Calculated properties

- Zr3Ru2Pt [P4/mmm]: DFT (PBEsol) V/N 17.3 Å³ per atom
- MgGaSiN3 [Cc]: DFT (PBEsol) V/N 10.9 Å³ per atom
- NbMn2Fe [P4/mmm]: SevenNet-0 (machine-learned potential) V/N 12.6 Å³ per atom
- La4Au3Li [Pmm2]: PET-OMAD-S (machine-learned potential) (remark: doubtful: it relaxed to a cell whose proportions differ from the given one's by over 8%) V/N 26.6 Å³ per atom
- orthorhombic calcium scandate [#62], under 5 GPa pressure: DFT (r2SCAN) V/N 11.5 Å³ per atom; vs expt.: CaSc2O4 (Pnma) at ambient pressure: volume = 11.80 Å³/atom (diffraction)
- monoclinic CBr₃F₃Ge [#12]: rVV10 V/N 23.7 Å³ per atom
- orthorhombic Cu₂La₂O₅ [#55]: DFT (PBEsol) V/N 12.0 Å³ per atom; vs expt.: volume = 12.52 Å³/atom (296 K, diffraction)
- Ba5TaSb3O15 [P3m1]: MACE-MPA-0 (machine-learned potential) V/N 15.1 Å³ per atom
- ZrGe2 [P6222]: MS-B86bl V/N 18.0 Å³ per atom; vs expt.: ZrGe2 (Cmcm): volume = 17.78 Å³/atom (diffraction)
- trigonal SnGa₅La₃O₁₄ [#150], -2% isotropic strain within the (0001) plane: PET-OMAD-S (machine-learned potential) V/N 13.2 Å³ per atom; vs expt.: unstrained SnGa5La3O14 (P321): volume = 13.19 Å³/atom (diffraction)
- trigonal W₂CrTa₃C₃ [#156]: hybrid DFT (HSE06) V/N 12.5 Å³ per atom
- cubic niobium monoxide [#221]: hybrid DFT (HSE06) V/N 12.3 Å³ per atom; vs expt.: volume = 12.44 Å³/atom (diffraction)
- PtSiGe [P42/mmc]: MACE-MPA-0 (machine-learned potential) V/N 17.6 Å³ per atom
- tetragonal NiBa₂N₂ [#139]: PET-OMat-S (machine-learned potential) V/N 22.0 Å³ per atom
- hexagonal ZnAuHf₄C₂ [#187]: MACE-MPA-0 (machine-learned potential) V/N 16.4 Å³ per atom
- rhombohedral ordered Sn₀.₅Ge₀.₅Se₀.₅Te₀.₅ [#160]: rVV10 V/N 29.2 Å³ per atom
- tetragonal ruthenium monosilicide [#129]: DFT (PBEsol) V/N 13.1 Å³ per atom
- Zr2N2Te [Immm]: DFT (r2SCAN) V/N 19.7 Å³ per atom
- tetragonal Ir₃Pd₃Ta₂Mg₄ [#123]: DFT (PBEsol) V/N 15.3 Å³ per atom
- WAlO4 [C2/m]: PET-MAD-S 1.6 (machine-learned potential) V/N 9.9 Å³ per atom; vs expt.: volume = 9.78 Å³/atom (diffraction)
- La2RhCuB2N2 [P-4m2]: DFT (r2SCAN) V/N 13.8 Å³ per atom
- cubic NbGaPb₂O₆ [#225]: MS2 V/N 12.5 Å³ per atom
- tetragonal AlScCs₂F₄Cl₄ [#139]: PET-MAD-S 1.6 (machine-learned potential) V/N 22.5 Å³ per atom
- rhombohedral Cu₃K₂RbP₂ [#166], +2.25% strain applied along the [112̄0] axis: DFT (r2SCAN) V/N 23.9 Å³ per atom